GaPdSc4Zn2 (space group R-3m)
functional: r2SCAN meta-GGA
volume: 18.3 Å³ per atom

Fe7Mn (space group I4/mmm)
functional: r2SCAN meta-GGA
volume: 12.2 Å³ per atom

Li6O6W (space group R-3)
functional: r2SCAN meta-GGA
volume: 9.4 Å³ per atom

AcPt3Zn2 (space group P6/mmm)
functional: r2SCAN meta-GGA
volume: 18.5 Å³ per atom

AsLi2ScSe4 (space group P2/m)
functional: r2SCAN meta-GGA
volume: 20.7 Å³ per atom

BiIn2Te3 (space group Immm)
functional: r2SCAN+rVV10
volume: 31.4 Å³ per atom

ErInMgS4 (space group Imma)
functional: r2SCAN meta-GGA
volume: 23.1 Å³ per atom

NdO8Rb3V2 (space group P-3m1)
functional: r2SCAN meta-GGA
volume: 18.2 Å³ per atom

Rb3MoO3F3 (space group R3)
functional: r2SCAN meta-GGA
volume: 19.0 Å³ per atom

beta-AgIO3
functional: r2SCAN+rVV10
volume: 15.0 Å³ per atom
observed: AgIO3 (Pca21): volume = 15.94 Å³/atom (diffraction)

La4AuAl3 (space group P4/mmm)
functional: r2SCAN meta-GGA
volume: 27.4 Å³ per atom

NiGaGe (space group R-3m)
functional: r2SCAN meta-GGA
volume: 14.9 Å³ per atom

CdCrF6K (space group P-31c)
functional: r2SCAN+U
volume: 16.4 Å³ per atom

InNa2Pt3 (space group R-3m)
functional: r2SCAN meta-GGA
volume: 18.9 Å³ per atom

NiS3SrZr (space group Cmcm)
functional: r2SCAN meta-GGA
volume: 19.4 Å³ per atom

AgVS2 (space group C2/m)
functional: r2SCAN meta-GGA
volume: 18.4 Å³ per atom